Simulation summary

K₂La₂Hf₃O₁₀ (I4/mmm) was studied in PBE, where its calculated E_g^dir equals 3.431 eV.

Within HSE06@PBE, ordered Sn₀.₅Ge₀.₅Se (Pmc2₁) is found to have a calculated E_g^dir of 1.199 eV.

Within r2SCAN+D3(BJ), ordered MoS₀.₅SeTe₀.₅ (Cm) (uniaxial [001] strain of +2.4%) is found to have a calculated E_g^dir of 0.675 eV.

Within GW (G0W0@PBE), α-SnS (biaxially strained by +3% in the (100) plane) (remark: doubtful) is found to have a calculated E_g^dir of 1.423 eV. Experiment gives unstrained SnS (orthorhombic alpha, Pnma) a smallest direct gap of 1.5 eV.

Within HSE06@PBE, SnO (Pmn2₁) is found to have a calculated E_g^dir of 2.555 eV. In experiments on SnO (P4/nmm), the smallest direct gap is 2.27 eV.

A freestanding sheet of ScAsSe₂Te was studied in PBEsol, where its calculated E_g^dir equals 0.260 eV.

Within RPBE, Sc₂ZnSnO₆ (P6̄m2) is found to have a calculated E_g^dir of 0.620 eV.

ordered AlP₀.₅Sb₀.₅ (R3m) ((0001)-plane biaxial strain: +1%, cell clamped out of plane) was studied in GW (G0W0@PBE), where its calculated E_g^dir equals 1.070 eV.

Pb3Sn2ZnS6 (P4mm) (at 1.5 GPa) was studied in HSEsol, where its calculated E_g^dir equals 0.443 eV.

Within PBEsol0, ordered PbZr₀.₅Ti₀.₅O₃ (P4/mmm) is found to have a calculated E_g^dir of 3.541 eV.

Within PBEsol0, altaite (PbTe) is found to have a calculated E_g^dir of 1.504 eV. As measured, it has a smallest direct gap of 0.32 eV (rocksalt, 300 K).

2H-SnS2 (P-3m1) was studied in r2SCAN+D3(BJ), where its calculated E_g^dir equals 2.256 eV. Measurements on SnS2 (P-3m1) find a smallest direct gap of 2.88 eV (CdI2 type, single crystal, forbidden direct transitions, optical absorption).